Calculated properties

| Crystal | Space group | System | experiment | Method | Remark | ω_max(Γ) [1/cm] |
|---|---|---|---|---|---|---|
| Zn3MgS2Se2 | No. 166 | on the lattice of MgCd3S2Se2 | - | r2SCAN meta-GGA | without LO-TO splitting | 262 |
| CoPdO2 delafossite | - | +2.4% biaxial strain in the (0001) plane | unstrained CoPdO2 (delafossite, R-3m): highest zone-centre phonon 730 cm⁻¹ (single crystal) | vdW-DF2 | without LO-TO splitting | 613 |
| AlGaY3N5 | No. 107 | - | - | DFT (PBEsol) | without LO-TO splitting | 681 |
| Al2Ca3Te6 | No. 146 | -3% biaxial strain in the (0001) plane, other dimensions held | - | r2SCAN meta-GGA | without LO-TO splitting | 348 |
| InBiSb2S6 | No. 8 | at 2 GPa | - | rVV10 | without LO-TO splitting | 285 |
| Sr3GaO | Pm-3m | - | - | r2SCAN meta-GGA | without LO-TO splitting | 250 |
| Cu3LaGe | No. 8 | - | - | PET-OMat-S (machine-learned potential) | without LO-TO splitting | 218 |
| Al2InP2N | No. 44 | - | - | r2SCAN meta-GGA | without LO-TO splitting | 723 |
| Pb4SSe2Te | No. 123 | -1% biaxial strain in the (001) plane | - | GFN1-xTB (tight binding) | without LO-TO splitting | 241 |
| LuSbCl6 | C2 | - | - | r²SCAN+D3(BJ) | without LO-TO splitting | 265 |
| Ni3Au4 | No. 139 | - | - | DFT (PBEsol) | without LO-TO splitting | 243 |
| cubic perovskite SrFeO3 | Pm-3m | - | highest zone-centre phonon 559 cm⁻¹ (cubic perovskite, 300 K, far-infrared ellipsometry) | SOGGA | without LO-TO splitting | 546 |
| PrMnSi | P4/nmm | on the lattice of PrRhSi | - | DFT (PBEsol) | without LO-TO splitting | 361 |
| GaPSSe3 | No. 1 | on the lattice of GaAsSSe3 | - | HSE06 hybrid DFT | without LO-TO splitting | 514 |
| FeSi2 | No. 140 | - | - | HSE06 hybrid DFT | not the ground state; without LO-TO splitting | 430 |
| Nb2C | No. 164 | -3.6% uniaxial strain along [0001] | - | CHGNet 0.3.0 (machine-learned potential) | without LO-TO splitting | 302 |